B33 nitinol in #63, axes a < c < b / RPBE / a-axis length 2.965 angstrom / unit cell dimension b 9.481 angstrom / unit cell dimension c 4.047 angstrom
tetragonal PdBi2 / DFT-PBEsol (remark: without dispersion, so weakly bound layers or chains may lie too far apart; the lattice has imaginary phonons at 295 K in one or more functionals) / a-axis length 3.361 angstrom / unit cell dimension c 12.804 angstrom; vs experiment: a = 3.37, c = 12.96 Å (powder X-ray diffraction)